DFT results

According to r²SCAN, tetragonal BaAl2TiO6 in P4/mmm has a calculated energy band gap of 0.55 eV. According to r2SCAN+D3(BJ), Sc2InN3 in P-3m1 (-1% biaxial strain in the (10-10) plane) has a calculated energy band gap of 1.16 eV. According to HSE06, rhombohedral Li2GeTeO6 in R3 (on the lattice of Li2ZrTeO6) has a calculated energy band gap of 2.09 eV. When unstrained Li2GeTeO6 (R3) is measured, the band gap is 4.65 eV (powder, diffuse reflectance). At the HSE06@PBE level, corundum-type Ga2O3 (-0.8% biaxial strain in the (0001) plane) shows a calculated energy band gap of 4.53 eV. Measurements on unstrained Ga2O3 (α, corundum, R-3c) find a band gap of 5.1 eV. According to PBEsol, SiGe2C in P-4m2 (+1.5% uniaxial strain along [100], other dimensions held) has a calculated energy band gap of 0.00 eV. At the PBE level, rhombohedral Pb2TiSnO6 in R3m shows a calculated energy band gap of 2.57 eV. At the PBE level, monoclinic ordered Ga0.25Al0.75As in Cm shows a calculated energy band gap of 1.11 eV. Experiment gives Ga0.25Al0.75As (alloy, F-43m) a band gap of 2.0 eV (300 K, indirect, Schottky barrier photoresponse). According to WC, cubic CsPbBr3 in Pm-3m has a calculated energy band gap of 1.45 eV. At the HSE06 level, monoclinic Sc4Ga3N7 in C2/m shows a calculated energy band gap of 1.71 eV. At the PBEsol level, cubic BaSrHfTiO6 in F-43m shows a calculated energy band gap of 2.34 eV. At the HSEsol level, PbGeO2 in P4/nmm shows a calculated energy band gap of 1.92 eV. According to AM05+U, WRe3O12 in Pmm2 has a calculated energy band gap of 0.00 eV. According to PBEsol, rhombohedral ordered Ge0.25Sn0.375Si0.375 in R3m (at 1.5 GPa) has a calculated energy band gap of 0.00 eV. According to r²SCAN, orthorhombic IrRh in Pmmm (-1% uniaxial strain along [001]) has a calculated energy band gap of 0.00 eV. According to PBE+D3(BJ), SnSb in P4/mmm (+1.5% uniaxial strain along [110], other dimensions held) has a calculated energy band gap of 0.00 eV. Experiment gives unstrained SnSb (phase not stated) a band gap of 0 eV (a metal, no gap). At the GW (G₀W₀@PBE) level, Li6SbBi in R-3m (+1% biaxial strain in the (0001) plane) shows a calculated energy band gap of 1.03 eV.